DFT results

Compound	Space group	Case	Theory	Remark	Result	measured
ZnSnSSe	No. 156	+3% isotropic strain within the (0001) plane	TASK	-	harmonic mean of the directional hole effective masses 0.516 m0	-
ZrHfN2	No. 187	-	PBEsol	-	calculated band gap 0.0 eV	-
AlGa4BAs6	No. 156	-	MGGAC	-	conduction-band effective mass 0.16 m0	-
Ca2OF2	P-3m1	-	PBEsol	-	Hill-averaged shear modulus G_H 42.50 GPa; VRH Young's modulus 110.4 GPa; elastic stiffness c11 156.6 GPa; elastic stiffness c12 80.11 GPa; elastic stiffness c13 64.73 GPa	-
Al5As4Sb	No. 82	+2.25% [001] uniaxial strain	HSE06	-	unit cell dimension a 9.060 Å; cell parameter along the c axis 5.904 Å; ρ_calc 3.813 g/cm^3; mean distance to the closest neighbouring atom 2.485 Å; minimum first-shell distance around As 2.466 Å; maximum distance from As to its first-shell neighbors 2.481 Å	-
CuZnGa2In2O8	No. 6	-2% [010] uniaxial strain	PBEsol+DMFT	-	maximum dynamically screened moment of a d shell in the paramagnetic state 0.927 Bohr magnetons; instantaneous d-shell moment (maximum over sites) 0.967 Bohr magnetons	-
BAlPSb	No. 42	-	r2SCAN	-	energy relative to the ordered P-4m2 structure -15.81 meV per atom; N(E) within ~0.4 eV of E_F 0.044 states/eV per atom	-
Be2CaNa2F8	No. 166	-	PET-MAD-S 1.6 (machine-learned potential)	-	formation energy -3.6 eV per atom	-
AuCsBr2I	No. 139	-	GAM	-	conduction-band effective mass 0.44 m0	-
Zr2Pr2O5S2	No. 139	-3% isotropic strain within the (001) plane	HSE06	-	net magnetic moment μ 0.4 μ_B/atom	-
Li2MgF4	Cmmm	-	AM05	doubtful	harmonic mean of the directional hole effective masses 3.746 m0	-
La2SeO5	No. 39	-	HSE06+D3(BJ)	-	calculated minimum direct band gap 5.037 eV	-
Cr3GaTiSe8	R3m	spins parallel	AM05	-	N(E) within ~0.4 eV of E_F 0.266 states/eV per atom; spin polarisation near the Fermi level 79.78 %; largest atomic spin magnetic moment 2.840 Bohr magnetons	-
Ni2Co2Hf3Si5	No. 25	under 8 GPa pressure	PBEsol	-	mean atomic volume 14 Å3/atom	-
Ag5Te2Se	C2/c	-2.4% biaxial strain in the (001) plane	PBEsol	doubtful: the average over energy may be far from the value at the Fermi level itself, and can even change the other way	N(E) within ~0.4 eV of E_F 0.327 states/eV per atom	-
AuAsSe4	No. 15	-	OFR2	-	conduction-band effective mass 0.76 m0	-
AlCuF6	No. 147	under biaxial strain of -2.4% in the (0001) plane, other dimensions fixed	HSE06	doubtful	largest atomic spin magnetic moment 1.233 Bohr magnetons	-
Ti2ZrSeS5	No. 8	-	r2SCAN+rVV10	-	ρ_calc 3.736 g/cm^3; mean distance to the closest neighbouring atom 2.458 Å; unit cell dimension a 6.103 Å; b 10.59 Å; cell parameter along the c axis 5.860 Å; conventional unit cell angle β 90.46 °	-
Au3AgGe	No. 15	-	PBEsol	-	N(E) within ~0.2 eV of E_F 0.297 states/eV per atom	-
LaCo2B2	I4/mmm	-1.5% uniaxial strain along [001]	r2SCAN	-	calculated band gap 0.0 eV	unstrained LaCo2B2 (I4/mmm): band gap 0 eV (metallic, no gap)
PdTi	No. 129	-	HSE06	doubtful: it includes the strain energy of another functional's geometry	formation energy -0.6 eV per atom	-
CsPCl6	No. 216	-	PBEsol	-	formation energy -1.0 eV per atom	-
Ti5Ru4Al	P4/mmm	-	PBEsol	-	mean atomic volume 14 Å3/atom	-
ZrLaN2	No. 166	-	SG4	-	mean atomic volume 14 Å3/atom	-